{"compound": "Ca1 O9 Sn3 Sr2", "space_group": "Pm", "method": "DFT (r2SCAN)", "theoretical density [g/cm³]": 6.099, "mean NN distance [Å]": 2.136, "unit-cell parameter a [Å]": 5.654, "cell parameter along the b axis [Å]": 24.10, "lattice constant c [Å]": 5.718, "angle between the a and c axes of the conventional cell [°]": 90.05}
{"compound": "cubic Laves phase CaIr₂", "method": "DFT (r2SCAN)", "theoretical density [g/cm³]": 13.15, "mean NN distance [Å]": 2.820, "unit-cell parameter a [Å]": 7.541, "average distance from the Ir site to its 6 nearest neighbors [Å]": 2.666, "measured": "a = 7.545 Å (powder)"}
{"compound": "rhombohedral Lu₆MoO₁₂", "method": "hybrid DFT (HSE06)", "theoretical density [g/cm³]": 9.049, "mean NN distance [Å]": 2.065, "unit-cell parameter a [Å]": 9.631, "lattice constant c [Å]": 9.168, "average distance from the Lu site to its 7 nearest neighbors [Å]": 2.315, "measured": "a = 9.594, c = 9.127 Å (powder X-ray diffraction)"}
{"compound": "Ca2 Lu2 O5", "space_group": "P4/mmm", "method": "hybrid DFT (HSE06)", "theoretical density [g/cm³]": 6.149, "mean NN distance [Å]": 2.246, "unit-cell parameter a [Å]": 4.181, "lattice constant c [Å]": 7.881, "average distance from the Ca site to the atoms in its nearest-neighbour shell [Å]": 2.906}
{"compound": "Hf3 O10 Pb4", "space_group": "I4/mmm", "method": "DFT (r2SCAN)", "theoretical density [g/cm³]": 10.23, "mean NN distance [Å]": 2.197, "unit-cell parameter a [Å]": 4.114, "lattice constant c [Å]": 29.24, "average distance from the Pb site to the atoms in its nearest-neighbour shell [Å]": 2.862}
{"compound": "TaCu2", "space_group": "Fd-3m", "system": "-0.8% biaxial strain in the (110) plane", "method": "DFT (r2SCAN)", "theoretical density [g/cm³]": 12.70, "mean NN distance [Å]": 2.552, "minimum first-shell coordination distance d_min of Cu [Å]": 2.409, "longest Cu–neighbour distance in the first coordination sphere [Å]": 2.452, "perpendicular strain ε⊥ along the (110) normal [%]": 0.975}
{"compound": "Fe1 Li1 Nb1 Sn1", "space_group": "F4̄3m", "system": "biaxially strained by +1% in the (001) plane", "method": "hybrid DFT (HSE06)", "theoretical density [g/cm³]": 8.031, "mean NN distance [Å]": 2.641, "minimum first-shell coordination distance d_min of Nb [Å]": 2.641, "longest Nb–neighbour distance in the first coordination sphere [Å]": 2.641, "perpendicular strain ε⊥ along the (001) normal [%]": -0.724}
{"compound": "Ni2 Ta2 Zn3", "space_group": "C2/m", "method": "DFT (r2SCAN)", "theoretical density [g/cm³]": 11.52, "mean NN distance [Å]": 2.430, "unit-cell parameter a [Å]": 8.789, "cell parameter along the b axis [Å]": 3.921, "lattice constant c [Å]": 6.096, "angle between the a and c axes of the conventional cell [°]": 112.1}
{"compound": "Pb3 S2 Te1", "space_group": "C2/m", "system": "ordered, space group Immm", "method": "hybrid DFT (HSE06)", "theoretical density [g/cm³]": 7.695, "mean NN distance [Å]": 2.994}
{"compound": "In1 N2 Zn7", "space_group": "P4/mmm", "method": "DFT-PBEsol", "theoretical density [g/cm³]": 7.053, "mean NN distance [Å]": 2.247, "unit-cell parameter a [Å]": 3.769, "lattice constant c [Å]": 9.950, "average distance from the Zn site to the atoms in its nearest-neighbour shell [Å]": 2.457}
{"compound": "Cu1 Fe4 Ni1 Pd2", "space_group": "P4/mmm", "method": "DFT-PBEsol", "theoretical density [g/cm³]": 9.539, "mean NN distance [Å]": 2.531, "unit-cell parameter a [Å]": 5.104, "lattice constant c [Å]": 3.732, "average distance from the Cu site to its 12 nearest neighbors [Å]": 2.595}
{"compound": "ordered Ga₁.₅Al₀.₅O₃", "space_group": "Cmc2₁", "method": "hybrid DFT (HSE06)", "theoretical density [g/cm³]": 5.269, "mean NN distance [Å]": 1.829, "unit-cell parameter a [Å]": 8.178, "cell parameter along the b axis [Å]": 9.373, "lattice constant c [Å]": 5.462}